- Sn3PtS8 (R-3m), -0.8% biaxial strain in the (0001) plane: PET-OMAD-S (machine-learned potential) min. optical phonon freq. at Γ (imag. as negative) 58.34 cm^-1
- GaAl3N4 (P1), Cm order with 42% unlike pairs: LDA calculated band gap Eg 3.58 eV [experiment: Al0.75Ga0.25N (alloy, wurtzite, P63mc): band gap = 5.25 eV (film, 300 K, deep-UV photoluminescence)]
- CdSnSbBi (Pmm2): LDA (remark: doubtful: it includes the strain energy of another functional's geometry) ΔEf 0.09 eV/atom
- GeSb4S4 (P-3m1): LDA Voigt–Reuss–Hill shear modulus 32.76 GPa, Young's modulus (Voigt–Reuss–Hill average) 81.20 GPa, single-crystal elastic constant C11 114.2 GPa, single-crystal elastic constant C12 32.90 GPa, single-crystal elastic constant C13 35.63 GPa, single-crystal elastic constant C33 56.53 GPa
- Ni3AuIn2 (I4mm): PBE cell volume per atom 16.5 Å3/atom
- rutile titanium dioxide, +1.5% biaxial strain in the (001) plane: LDA directional harmonic mean hole mass ⟨1/mh*⟩⁻¹ 5.545 mₑ, elastic strain energy 5.159 meV per atom, average of the two in-plane principal stresses (tension taken as positive) 5.711 GPa [experiment: unstrained TiO2 (anatase, I41/amd): hole mass = 0.8 m_e (298 K)]
- chromium ditelluride (CrTe2), two-dimensional (2D) nanosheet: HSE06 (remark: not the ground state) total magnetic moment per atom 0.98 Bohr magnetons per atom
- HfZr3Ti2N6 (Amm2): r2SCAN unit-cell parameter a 4.485 Å, b-axis lattice constant 4.484 Å, lattice parameter c 13.46 Å, crystallographic density Dx 7.757 g/cm3, avg. NN distance rNN 2.187 Å, minimum first-shell coordination distance d_min of N 2.123 Å
- InGaTe2 (I222), +2% biaxial strain in the (010) plane: PBE cell volume per atom 31.7 Å3/atom
- Nb2TaRe (P2/m): PBEsol (remark: without LO-TO splitting) highest optical phonon frequency at Γ 265 cm^-1
- α-lithium aluminum oxide, -1% biaxial strain in the (0001) plane: PBEsol cell volume per atom 7.9 Å3/atom [experiment: unstrained LiAlO2 (P41212): volume = 10.52 Å³/atom (diffraction)]
- Pb3HfTi2O9 (Pm): MACE-MPA-0 (machine-learned potential) min. optical phonon freq. at Γ (imag. as negative) 36.46 cm^-1
- Cd2AsBr (P-6m2): PET-OMat-S (machine-learned potential) ΔEf -0.27 eV/atom
- Li2VMo2O8 (P1): PBE+U ΔEf -2.24 eV/atom
- CdZn2Se2Te (Imm2): PBEsol cell volume per atom 21.2 Å3/atom
- LiGa2 (Fm-3m): PET-OMAD-S (machine-learned potential) single-crystal elastic constant C11 42.87 GPa, single-crystal elastic constant C12 35.57 GPa, single-crystal elastic constant C44 -0.52 GPa
- In3Sc2AlN6 (P31m): PBE ΔEf -0.74 eV/atom
- Ga4Te2SeS (Pm): LDA directional harmonic mean hole mass ⟨1/mh*⟩⁻¹ 0.242 mₑ
- Ni5Ge3 (C2/c), -2% biaxial strain in the (100) plane: PBEsol cell volume per atom 11.8 Å3/atom
- In2GeSiO7 (Cm), -1% biaxial strain in the (001) plane: HSE06@PBE calculated minimum direct energy gap 4.437 eV
- MnBO3 (R-3): PBEsol cell volume per atom 8.7 Å3/atom
- aluminum niobate (AlNbO4) (Pnc2), -1.5% biaxial strain in the (100) plane: PBEsol min. optical phonon freq. at Γ (imag. as negative) 144.9 cm^-1
- B2 CoFe, -2% biaxial strain in the (001) plane: SevenNet-l3i5 (machine-learned potential) min. optical phonon freq. at Γ (imag. as negative) 175.2 cm^-1
- GaAl2BN4 (Cm): PBE0@PBE calculated band gap Eg 4.99 eV
- MgMnS2 (C2/m): PBE (remark: doubtful) electron effective mass 1.00 mₑ
- Zr2S3Te (P3m1), +3% biaxial strain in the (0001) plane: r2SCAN density of states N(E) averaged over approximately EF ± 0.2 eV 0.306 states/eV per atom
- GaAl3O6 (Cm): PBEsol calculated band gap Eg 3.69 eV [experiment: GaAl3O6 (alloy, R-3c): band gap = 7.88 eV (film, XPS energy-loss onset)]
- BaCaMn2Bi4 (P4mm), -1% biaxial strain in the (100) plane: SevenNet-l3i5 (machine-learned potential) (remark: not the ground state) cell volume per atom 29.7 Å3/atom
- hcp zinc: PET-OMAD-S (machine-learned potential) cell volume per atom 14.0 Å3/atom [experiment: volume = 15.21 Å³/atom (diffraction)]
- NbBiI (P3m1): LDA cell volume per atom 26.8 Å3/atom
- GeSiO4 (P2_1/c), +1% uniaxial strain along [001]: PBE unit-cell parameter a 5.182 Å, b-axis lattice constant 4.350 Å, lattice parameter c 5.219 Å, crystallographic density Dx 5.118 g/cm3, avg. NN distance rNN 1.799 Å, minimum first-shell coordination distance d_min of Si 1.765 Å
- BiSb3SeTe5 (Cm), -3% biaxial strain in the (001) plane, other dimensions held: r2SCAN+rVV10 calculated band gap Eg 0.20 eV